Simulation summary

According to DFT (r2SCAN), Cu4InLiTi2 (space group R-3m) has a net magnetization of 0.0 Bohr magnetons per atom.
At the DFT (r2SCAN) level, AlCu3Lu2 (space group P63/mmc) shows a V/N of 17 Å³/atom.
According to DFT (r2SCAN), Cs2N2SZn3 (space group P21/m) has a V/N of 27 Å³/atom.
According to DFT (r2SCAN), B6NbOs2 (space group Cmcm) has a net magnetization of 0.0 Bohr magnetons per atom.
At the DFT (r2SCAN) level, Au3Cl6Co (space group C2/m) shows an optical dielectric constant calculated with r2SCAN of 7.13.
According to r²SCAN+rVV10, C2CoK2O6 (space group C2/m) has a net magnetization of 0.0 Bohr magnetons per atom.
According to PBEsol with Hubbard-I f levels, YbAsO4 (space group I41/a) has a computed Hubbard-I band gap, where it vanishes or is determined by a 4f level of 4.0 eV.
At the DFT (r2SCAN) level, Bi5Na3O12 (space group Pm) shows a ρ_calc of 7.78 g cm⁻³, a decomposition energy (negative if stable) of 42 meV atom⁻¹, a cohesive energy per atom of 3.68 eV/atom and a density of states at the Fermi energy of 0.11 per eV per atom.
According to DFT-PBE, GeTeZr (space group P-3m1) has a ρ_calc of 6.12 g cm⁻³, a cohesive energy per atom of 4.64 eV/atom and a density of states at the Fermi energy of 0.30 per eV per atom. Experiment gives GeTeZr (tetragonal, P4/nmm) a density of 7.51 g/cm³ (directly measured, not X-ray).
According to r²SCAN linear response, Monte Carlo, I2Mn (space group P42/nmc) (transition: Néel) has a T_N (linear response) of 101 K. In the lab, I2Mn (P-3m1) shows a Néel temperature of 3.4 K (neutron scattering).
At the r²SCAN+rVV10 level, KRh3Te3 (space group P31m) shows a net magnetization of 0.0 Bohr magnetons per atom.
At the DFT (r2SCAN) level, CuRb2SbSe4 (space group P21/m) shows an E_form of -0.7 eV/atom.
According to DFT (r2SCAN), F4MnSn (space group Cc) has a V/N of 14 Å³/atom.
At the DFT (r2SCAN) level, Ga3Y2 (space group Cmcm) shows a shear modulus of elasticity of 56 GPa and a Young's modulus E of 136 GPa.
According to DFT (r2SCAN), Al2IrTc (space group Fm-3m) has a shear modulus of elasticity of 111 GPa and a Young's modulus E of 286 GPa.
At the DFT (r2SCAN) level, CuGa3Rh4 (space group Im-3m) shows a V/N of 13 Å³/atom.
According to DFT (r2SCAN), Hf2OsRe3 (space group Ama2) has a ρ_calc of 18.05 g cm⁻³, a decomposition energy (negative if stable) of 62 meV atom⁻¹, a cohesive energy per atom of 7.68 eV/atom and a density of states at the Fermi energy of 0.75 per eV per atom.
According to DFT-PBEsol, B2Ru2Th (space group Fddd) has a net magnetization of 0.0 Bohr magnetons per atom.
According to DD-RSH-CAM with spin-orbit coupling, Ca6O30Si7Sn5 (space group P-1) has a computed E_gap of 7.3 eV.
According to r²SCAN+D4, BiI6Li2Y (space group P21/m) has an E_form of -1.2 eV/atom.
According to hybrid DFT (HSE06), F6RbSb (space group Fm-3m) has a V/N of 26 Å³/atom.
At the DFT-PBE level, FePV (space group Pnma) shows a net magnetization of 0.0 Bohr magnetons per atom.
According to DFT (r2SCAN), HgLi3 (space group Pnma) has a V/N of 20 Å³/atom. In experiments on HgLi3 (Fm-3m), the volume is 17.65 Å³/atom (diffraction).
According to Boltzmann equation in r²SCAN, CsSn2Te6Tl (space group P1) (temperature: 300) has an average frequency-normalised phonon linewidth at 300 K (Boltzmann transport, r2SCAN) of 8.4 %.